First-principles data

Cu-Pt-Al compound Cu4PtAl5 (space group P4/mmm)
functional: optB88-vdW
remark: doubtful: it includes the strain energy of another functional's geometry
ΔE_f: -0.31 eV/atom

hexagonal CsMgCl3
functional: PET-OMat-S (machine-learned potential)
remark: without LO-TO splitting
top zone-centre optical mode: 362 cm⁻¹

4H-ZnS (space group P63mc)
functional: DFT-PBEsol
lowest q = 0 optical phonon frequency ν_opt (minus sign if imaginary): 56.89 cm⁻¹
average κ_L at 300 K: 34.38 W/(m K)
κ_L (⊥ c, 300 K): 34.91 W/(m K)
c-axis lattice thermal conductivity at 300 K: 33.32 W/(m K)
Tr(κ_L)/3 at 300 K with zero isotopic mass variance: 38.84 W/(m K)
lab value: ZnS (F-43m): thermal conductivity = 27 W/(m K) (300 K); ZnS (wurtzite, P63mc): thermal conductivity = 27 W/(m K) (in the basal plane); ZnS (zincblende, F-43m): thermal conductivity = 0.264 W/(cm K), or 26.4 W/(m K) (273 K)

Mg2Zn5STe6 (space group R3m)
functional: DFT-PBEsol
conduction-band effective mass: 0.17 mₑ

VNiGa (space group I4mm)
functional: DFT (LDA)
remark: doubtful: it includes the strain energy of another functional's geometry
ΔE_f: -0.28 eV/atom

barium gold gallium germanide (BaAuGaGe2) (space group I-4m2)
functional: PET-MAD-S 1.6 (machine-learned potential)
single-crystal elastic constant C44: 28.48 GPa
VRH Poisson's ratio: 0.330
longitudinal wave velocity of the polycrystalline aggregate: 3.355 km s⁻¹
polycrystalline shear wave velocity: 1.690 km s⁻¹
Θ_D (elastic): 199.4 K

Ge3La2S6 (space group R3m)
functional: DFT (LDA)
average volume per atom: 22.1 A^3/atom

ordered In0.25Ga0.25Al0.5N (space group Amm2)
functional: r2SCANh
theoretical electronic band gap: 2.82 eV

Sr2TlInBrCl5 (space group P1)
functional: DFT-PBEsol
total (electronic + ionic) dielectric constant: 11.3

rock salt TiN, biaxially strained by -1% in the (111) plane
functional: PET-MAD-S 1.6 (machine-learned potential)
average volume per atom: 9.4 A^3/atom
lab value: unstrained TiN (Fm-3m): volume = 9.51 Å³/atom (diffraction)

CdGaAlSSe3 (space group P1), biaxially strained by -2% in the (001) plane
functional: TM
remark: doubtful: the cell isn't fully relaxed
average volume per atom: 24.1 A^3/atom

Mo3SnS7Te (space group P3m1), uniaxial [1-100] strain of +0.5%
functional: r2SCAN+D3(BJ)
density of states N(E) averaged over approximately E_F ± 0.4 eV: 0.084 states/eV per atom
strain-induced change in total energy: 0.273 meV/atom
uniaxial tensile stress (negative in compression): 0.887 GPa

Pt2InF8 (space group C2/m), +2% biaxial strain in the (010) plane
functional: PET-OMat-S (machine-learned potential)
average volume per atom: 16.9 A^3/atom

zirconium platinum nickel germanide (Zr2PtNiGe2) (space group R3m)
functional: MACE-MPA-0 (machine-learned potential)
ΔE_f: -0.85 eV/atom

In4NSbAs2 (space group Pmm2)
functional: SevenNet-l3i5 (machine-learned potential)
average volume per atom: 26.7 A^3/atom

Zr2P2O (space group C2/m), biaxially strained by -3% in the (100) plane
functional: SG4
average volume per atom: 17.2 A^3/atom